Simulation summary

compound, space group, system, method, remark, result, lab value
tellurium, "C2, monoclinic", -, DFT-PBE, -, mean atomic volume 35 Å^3/atom, Te (P3221): volume = 33.77 Å³/atom (diffraction)
tetragonal yttrium dicarbide(100) surface, "I4/mmm, tetragonal", film 9.1 angstroms in thickness, DFT-PBEsol, doubtful, "near-Fermi-level density of states (DOS, window half-width ≈ 0.2 eV) 0.324 states/eV per atom", -
MgZn4CdO6, "Cm, monoclinic", -, DFT-PBEsol, -, average nearest-neighbor distance around Zn (CN = 4) 1.977 angstrom; average nearest-neighbor distance around Cd (CN = 4) 2.192 angstrom, -
hexagonal nickel selenide(10-10) surface, -, film 9.4 angstroms in thickness, DFT (LDA), -, work function 5.3 eV, -
Hf3ZnCo2Ga3, "P-6, hexagonal", -, MS2, -, "near-Fermi-level density of states (DOS, window half-width ≈ 0.4 eV) 0.403 states/eV per atom", -
ordered In0.5Al0.5Sb, "R3m, rhombohedral", -, DFT (LDA), -, computed ε(lowest unoccupied) − ε(highest occupied) 0.025 eV, -
ordered Sn0.5Ge0.5O2, "Cmmm, orthorhombic", "chromium at the germanium position (CrGe), 1-in-4 replacement", PBE+U, -, computed ε(lowest unoccupied) − ε(highest occupied) 0.484 eV, -
ordered HfS0.5Se1.5, "Pm, monoclinic", -, rev-vdW-DF2, -, conduction-band effective mass 0.43 m_0, -
tetradymite-type Sb2SeTe2, -, "two-dimensional (2D) nanosheet, 2-layer-thick film", r2SCAN+D4, -, ionization energy 4.9 eV, -
Heusler NbRu2Al, -, "neutral ruthenium monovacancy (VRu), vs. pure elements, 32 atoms/cell", PET-OMAD-S (machine-learned potential), -, E_form 2.5 eV, -
PbCdTe2(11-20) surface, "R-3m, rhombohedral", film 9.0 angstroms in thickness, DFT-PBE, -, mean nearest-neighbour distance 2.885 angstrom; film thickness measured between the outermost atomic centers 7.702 angstrom; shortest interatomic distance d_min 2.804 angstrom, -
Zn2HgSeTe2, "P3m1, trigonal", -, DFT-PBEsol, -, cell parameter a 4.294 angstrom; unit-cell parameter c 10.62 angstrom, -